Calculated properties

formula & space group & case & theory & remark & result & experiment \\
\hline
PbSi3C2Ge2 & P3m1 & - & DFT-PBE & - & electronic density of states near the Fermi level (within about 0.2 eV) 0.209 states/eV per atom & - \\
AlGaIn2O6 & Cm & - & MACE-MPA-0 (machine-learned potential) & without LO-TO splitting & ω_max(Γ) 723 cm⁻¹ & - \\
InGa2AlO6 & R3 & - & DFT-PBEsol & without LO-TO splitting & ω_max(Γ) 662 cm⁻¹ & - \\
WTiO4 & Cmmm & - & DFT-PBE & without LO-TO splitting & ω_max(Γ) 655 cm⁻¹ & - \\
ferroelectric lithium metaniobate & R3c & initial structure: R3c & HSE06@PBE & - & calculated direct band gap 5.516 eV & smallest direct gap = 4.0 eV (single crystal, 298 K, direct transition) \\
ordered AlAs0.5P0.5 & P2_1/m & with the lattice vectors of Ga2AsP & DFT-PBE & - & calculated direct band gap 0.382 eV & - \\
MnPO3 & - & free-standing 2D crystal & WC & not the ground state & largest local spin magnetic moment μ_spin 4.537 μ_B & - \\
NbHfO4 & R-3m & - & LDA (VWN) & - & electronic density of states near the Fermi level (within about 0.2 eV) 0.986 states/eV per atom & - \\
manganous iodide & C2/m & [010] axis strained uniaxially by +2.4% & mBJ & - & magnetization M 0.00 μB/atom & - \\
VHfO4 & Pmc2_1 & +1% axial strain along [001] at fixed cross-section & DFT (LDA) & - & average nearest-neighbour interatomic distance 1.855 Å; minimum first-shell distance around Hf 1.906 Å; longest Hf–X distance (X = first-shell neighbor) 2.091 Å & - \\
Co4HfZrSi4 & C2/m & +2% uniaxial strain along [100] & DFT-PBEsol & - & volume per atom 13.2 A^3/atom & - \\
ordered NbSe1.5Te0.5 & - & free-standing 2D crystal & rSCAN & doubtful & work function 5.61 eV & - \\
WO2F2 & Pmc21 & - & rev-vdW-DF2 & doubtful & longest W–X distance (X = first-shell neighbor) 2.116 Å & - \\
Al2Ga3InAs6 & P3m1 & - & WC & doubtful: the gap is so narrow that the bands may be inverted & reciprocal of the direction-averaged inverse hole effective mass 0.103 m0 & - \\
anhydrous magnesium chloride & - & free-standing 2D crystal & HSE06@PBE & - & E_vac − E_VBM 9.20 eV & - \\
VKRb2F6 & Fm-3m & [111] axis strained uniaxially by -1.2% & DFT-PBE & - & magnetization M 0.20 μB/atom & - \\
Ta2TiSi6 & C222 & [010] axis strained uniaxially by -1% & DFT-PBEsol & - & volume per atom 14.1 A^3/atom & - \\
Zr8Al4CN3 & P-3m1 & - & DFT-PBEsol & - & volume per atom 16.3 A^3/atom & - \\
In3ScO6 & R3 & -3% axial strain along [0001] at fixed cross-section & DFT-PBEsol & doubtful & elastic strain energy 8.330 meV per atom & - \\
ordered Ge0.5Si0.5O2 & P2_1 & +1.6% axial strain along [001] at fixed cross-section & DFT-PBEsol & - & minimum first-shell distance around Si 1.619 Å; longest Si–X distance (X = first-shell neighbor) 1.631 Å & - \\
InGaNSb & Pmc21 & +2% uniaxial strain along [001], other dimensions held & MS2 & - & electronic density of states near the Fermi level (within about 0.2 eV) 0.121 states/eV per atom & - \\
W2SSeTe2 & P3m1 & 0.5 GPa & r2SCAN+rVV10 & - & cell parameter a 3.379 Å; lattice constant c 13.36 Å; density ρ 9.225 g/cm^3; average nearest-neighbour interatomic distance 2.564 Å; minimum first-shell distance around W 2.439 Å; longest W–X distance (X = first-shell neighbor) 2.716 Å & - \\
delafossite copper aluminum dioxide & R-3m & (0001) plane strained biaxially by -1.6% & PET-OMat-S (machine-learned potential) & - & volume per atom 9.9 A^3/atom & unstrained CuAlO2 (R-3m): volume = 10.04 Å³/atom (diffraction) \\
SnTiS2Se2 & P2/m & - & PBE+D3(BJ) & - & average distance from the Sn site to its 6 nearest neighbors 2.664 Å & - \\
Co6TaGe6 & P6/mmm & [1-100] axis strained uniaxially by +2% & DFT-PBE & - & average strain perpendicular to the loading direction -0.439 % & - \\
AlTiN2 & P4/mmm & - & PET-OMat-S (machine-learned potential) & - & formation energy -1.36 eV atom⁻¹ & - \\
Al2NiCo & P4/mmm & - & MEAM (force field) & - & volume per atom 11.8 A^3/atom & - \\
Mn2Ti6NaO13 & R-3 & - & DFT (r2SCAN) & - & calculated gap between occupied and unoccupied bands at the sampled k-points (may overestimate the band gap, reported as 0 below 0.1 eV) 0.31 eV & - \\
HgY & Pm-3m & - & PET-OMat-S (machine-learned potential) & - & modulus of rigidity (Hill average) 26.20 GPa; Young's modulus E in the Hill approximation 68.97 GPa; C11 87.29 GPa; C12 50.32 GPa; C44 33.10 GPa; Poisson's ratio (Voigt–Reuss–Hill average) 0.317 & - \\
titanium(IV) oxide(B) & C2/m & (001) plane strained biaxially by +3% & SevenNet-l3i5 (machine-learned potential) & - & volume per atom 12.7 A^3/atom & unstrained TiO2 (P42/mnm): volume = 10.41 Å³/atom (diffraction) \\
MoNbCN & C2 & (001) plane strained biaxially by -3% & DFT (LDA) & - & electronic density of states near the Fermi level (within about 0.2 eV) 0.173 states/eV per atom & - \\
ReO3-type aluminium trifluoride & - & - & WC & - & volume per atom 11.9 A^3/atom & AlF3 (R-3c): volume = 10.90 Å³/atom (diffraction) \\